the RPA on formation and cohesion (on PBEsol's orbitals) gives BiInSe3 (Pnma) a RPA-calculated E$_{form}$ of -0.50 eV atom⁻¹ and a cohesive energy E$_{coh}$ from ACFDT-RPA of 2.86 eV atom⁻¹.
r2SCAN gives CsNa$_3$Se$_2$ (R$\bar{3}$m, no. 166) a volume per atom of 31.9 Å^3/atom.
r2SCAN predicts that CaZnIn (P6$_3$/mmc, no. 194) has a net magnetic moment μ of 0.00 μB per atom.
r2SCAN+rVV10 predicts that K$_2$PdBr$_2$F$_2$ (Pmm2, no. 25) has a net magnetic moment μ of 0.00 μB per atom.
r2SCAN+U predicts that Ba$_2$CoRuO$_6$ (P6$_3$mc, no. 186) has a net magnetic moment μ of 0.00 μB per atom.
r2SCAN predicts that TaGa$_4$ (F$\bar{4}$3m, no. 216) has a density of 8.69 g/cm3, a cohesive energy per atom of 3.90 eV atom⁻¹ and a density of states at the Fermi level of 0.39 per eV per atom.
r2SCAN predicts that TiCoAs$_2$ (P$\bar{3}$m1, no. 164) has a calculated band gap of 0.00 eV.
r2SCAN gives La5P2S3 (I4/mmm) a volume per atom of 26.5 Å^3/atom.
r2SCAN+U predicts that CeYSc2O6 (Pmc21) has a volume per atom of 12.7 Å^3/atom.
r2SCANh predicts that AgFe(CO$_3$)$_2$ (R$\bar{3}$, no. 148) has a calculated band gap of 2.22 eV.
r2SCAN+rVV10 gives TlAsCl$_4$ (P$\bar{1}$, no. 2) a formation enthalpy of -0.98 eV atom⁻¹.
r2SCAN gives Ba$_3$Mn$_2$As$_2$Te$_2$ (I4/mmm, no. 139) a volume per atom of 29.9 Å^3/atom.
r2SCAN predicts that Rb$_2$NiSb$_2$ (Cmcm, no. 63) has a formation enthalpy of -0.43 eV atom⁻¹.
HSE06 predicts that CuAu-ordered Ga$_2$SbAs has a calculated smallest valence-to-conduction band separation at the same k-point of 0.66 eV. As measured, GaAs0.5Sb0.5 (alloy, F-43m) has a band gap of 0.81 eV.
r2SCAN predicts that LiAuF4 (C2/m) has a density of 6.05 g/cm3 and a cohesive energy per atom of 3.30 eV atom⁻¹.
HSE06 gives RbBiS$_2$ (R$\bar{3}$m, no. 166) a calculated band gap of 2.03 eV. When RbBiS2 (R-3m) is measured, the band gap is 1.36 eV (300 K, thermal gap).
r2SCAN gives KInTe2 (I4/mcm) a volume per atom of 35.2 Å^3/atom. Experimentally, it has a volume of 33.53 Å³/atom (diffraction).
r2SCAN gives barium zirconium borate (R$\bar{3}$c, no. 167) a modulus of elasticity in shear of 35.8 GPa and a Young's modulus of 96 GPa.
HSE06 predicts that Hg2OI (C2/c) has a calculated smallest valence-to-conduction band separation at the same k-point of 1.78 eV.
r2SCANh predicts that Yb$_2$YF$_7$ (C2/c, no. 15) has a volume per atom of 12.5 Å^3/atom.
r2SCAN predicts that V$_4$ReGaC$_4$ (P$\bar{6}$m2, no. 187) has a modulus of elasticity in shear of 192 GPa and a Young's modulus of 462 GPa.
PBE gives ZrTa$_2$V$_6$ (P$\bar{3}$m1, no. 164) a bulk modulus of 171 GPa.
r2SCAN predicts that double perovskite Ba$_2$ScNbO$_6$ (Fm$\bar{3}$m, no. 225) has a net magnetic moment μ of 0.00 μB per atom.
r2SCAN predicts that Ba$_5$P$_2$Br$_4$ (C2/m, no. 12) has a net magnetic moment μ of 0.00 μB per atom.